| formula | space group | case | functional | cell volume per atom [Å3/atom] | measured |
|---|---|---|---|---|---|
| Rh5Ni | P4/mmm | 4 GPa | r²SCAN | 13 | - |
| ScNiCuAl | F-43m | - | MACE-MPA-0 (machine-learned potential) | 14 | - |
| CaAg4P2 | Cmmm | 5 GPa | HSE06 | 18 | - |
| AgAu4Sn | F-43m | - | optB86b-vdW | 20 | - |
| SrPd2In5 | Immm | - | HSE03 | 24 | - |
| SrNbNO2 | Ima2 | - | mBEEF | 14 | - |
| CsAlC2S6 | R-3 | - | SevenNet-0 (machine-learned potential) | 25 | - |
| CuAlO2 | I-42d | - | BLYP | 12 | CuAlO2 (R-3m): volume 10.04 Å³/atom (diffraction) |
| La4SnGe3 | Cm | -3% biaxial strain in the (010) plane | HSE12s | 27 | - |
| Sr4In6O12Te | I-43m | - | PBEsol | 23 | - |
| V6CN2 | P312 | - | r²SCAN | 10 | - |
| TiTaSnSe6 | P3m1 | - | rVV10 | 24 | - |
| TaNiCu4 | F-43m | - | HISS | 12 | - |
| ordered AgIn0.5Ga0.5O2 | P-3m1 | - | PBEsol | 13 | - |
| BaCaNi | P2_1/m | - | r²SCAN | 36 | - |
| tetragonal CHN | - | 3 GPa | vdW-DF-C09 | 10 | - |
| rhombohedral graphite (carbon) | R-3m | -1% uniaxial deformation along [11-20] | LDA | 8 | unstrained C (R-3m): volume 8.74 Å³/atom (diffraction) |
| gold (Au) | - | - | r²SCAN | 18 | volume 16.96 Å³/atom (diffraction) |
| SnPbGe3Si3 | Pm | -0.8% biaxial strain in the (001) plane | WC | 25 | - |
| Sc2PN | P4/mmm | - | rVV10 | 15 | - |
| sodium peroxide (NaO) | P6_3/mmc | 3 GPa | mBEEF | 12 | NaO (P-62m) at ambient pressure: volume 12.40 Å³/atom (diffraction) |
| Cs2Rb2HFBr2 | P2/m | - | PBEsol | 34 | - |
| Au2AgAl | P4/mmm | - | PBEsol | 16 | - |
| ordered Mg0.6Zn0.3Cd0.1 | Cm | - | r²SCAN | 20 | - |